First-principles data

Compound, Space group, Case, Theory, V/N [Å³/atom], observed
Sn₂GeSe₂S, Cm, -, HSE03, 26, -
Hf₃ZrCN₂, I4mm, -, DFT-r2SCAN, 14, -
Ga₃AlBSb₅, R3m, -, DFT-r2SCAN, 27, -
CsH₂I, Pmmn, -, r2SCAN+D3(BJ), 31, -
Be₂SbN₃, Cmc2₁, at 10 GPa, DFT-HSE06, 9, -
B19 VPt, Pmma, -0.8% uniaxial strain along [010], r2SCAN+SOC, 14, unstrained VPt (P4/mmm): volume 14.08 Å³/atom (diffraction)
Ti₂Si, P6̄2m, -, DFT-r2SCAN, 16, -
CdMgZnSSe₂, Cc, -, DFT-PBEsol, 24, -